Simulation summary

Compound & Space group & System & Functional & Remark & Calculated smallest direct gap [eV] & experiment \\
\hline
α-lithium aluminum oxide & R-3m & +0.5% (11-20) biaxial strain & DFT (LDA) & - & 6.827 & - \\
tungsten ditelluride (WTe₂) & - & freestanding sheet & DFT (LDA) & - & 1.244 & - \\
MgZn2Te3 & Imm2 & - & PBE+D3 & - & 1.533 & - \\
Ga4HfGeSi2O14 & Cm & - & rSCAN & - & 3.567 & - \\
orthorhombic calcium titanate & Pnma & - & PBE+U & - & 2.774 & smallest direct gap 3.5 eV (orthorhombic perovskite, Gamma-Gamma, approximate) \\
SrAg4PbO4 & C2 & +3% biaxial strain in the (010) plane & DFT-r2SCAN & - & 2.272 & - \\
cubic boron arsenide & - & +1.12% shear deformation between [110] and [001] & DFT-PBEsol & - & 3.101 & unstrained BAs (zinc blende, F-43m): smallest direct gap 4.12 eV (300 K, spectroscopic ellipsometry) \\
zinc sulphide (ZnS) & P6₃mc & lattice parameters set to ZnSe values & PBE0@PBE & - & 3.409 & unstrained ZnS (P63mc): band gap 3.87 eV \\
KLaTi₂O₆ & Amm2 & 4 GPa & PBE0 & - & 4.248 & - \\
HfSn3O8 & Cm & - & DFT-PBEsol & - & 2.071 & - \\
ordered Sn₀.₅Si₂.₅N₄ & R-3m & - & GLLB-SC & - & 4.823 & - \\
Ga3Al2P5 & Cm & - & HSE06@PBE & - & 2.759 & - \\
ordered ZnS₀.₅Te₀.₅ & P-4m2 & - & HSE06@PBE & - & 1.720 & - \\
KNaH2Te2 & Pm & +1.2% uniaxial strain along [010] & GLLB-SC & - & 4.455 & - \\
Ba₃Ti₂SnO₉ & P4/mmm & 4 GPa & DFT-PBEsol & - & 1.910 & - \\
Bi4Ti3O12 & C2/m & - & DFT-PBEsol & - & 2.406 & - \\
α-sodium azide & - & 1.5 GPa & HSE06@PBE & - & 5.854 & - \\
Mg2PBr & P-6m2 & - & WC & - & 0.782 & - \\
In₂AlPSb₂ & I-4m2 & - & SCAN & - & 0.472 & - \\
SnPBr & P3m1 & - & PBE+D3(BJ) & - & 1.118 & - \\
wurtzite gallium nitride & P6₃mc & (0001)-plane biaxial strain: +1.5%, cell clamped out of plane & GW (G₀W₀@PBE) & - & 2.843 & unstrained GaN (2H, P63mc): band gap 3.44 eV (direct) \\
Ga4TeSe2S & P3m1 & -4.5% biaxial strain in the (0001) plane & PBE+D2 & doubtful: the gap is so narrow that the bands may be crossed or inverted & 0.465 & - \\
YPb₂NbO₆ & P4/mmm & lattice parameters set to ScPb₂NbO₆ values & DFT-HSE06 & - & 2.110 & - \\
lithium orthovanadate (Li₃VO₄) & Pmn2₁ & +1.5% (001) biaxial strain & DFT-PBEsol & - & 3.989 & unstrained Li3VO4 (Pmn21): optical gap 3.87 eV (single crystal, UV-visible transmission edge) \\
Mg₅ZnO₆ & C2/m & - & PBE+D3(BJ) & - & 3.688 & - \\
InGaPAs & R3m & +1% biaxial strain in the (0001) plane & DFT-HSE06 & - & 0.677 & - \\
FePSe3 & R-3 & -3.6% biaxial strain in the (0001) plane, other dimensions held & r²SCAN+rVV10 & doubtful & 0.477 & unstrained FePSe3 (rhombohedral, R-3): optical gap 1.3 eV \\
hexagonal InGaO3 & P63/mmc & - & GW (G₀W₀@PBE) & - & 3.122 & InGaO3 (β-Ga2O3 type, C2/m): band gap 3.3 eV (approximate) \\
Cd4HgTe5 & Imm2 & - & DFT (LDA) & - & 0.434 & Cd4HgTe5 (alloy, F-43m): band gap 1.05 eV (300 K, optical transmission) \\
ordered Sn₀.₅GeSi₁.₅N₄ & Pm & uniaxial strain ∥ [010]: +2%, transverse dimensions constant & DFT-PBEsol & - & 2.353 & - \\
ordered W₀.₇₅Mo₀.₂₅S₀.₇₅Se₁.₂₅ & P3m1 & uniaxial strain ∥ [11-20]: -3%, transverse dimensions constant & PBE+D3(BJ) & - & 1.442 & - \\
GaPO4 & Pnma & - & rSCAN & - & 4.667 & GaPO4 (P3121): band gap 7.1 eV \\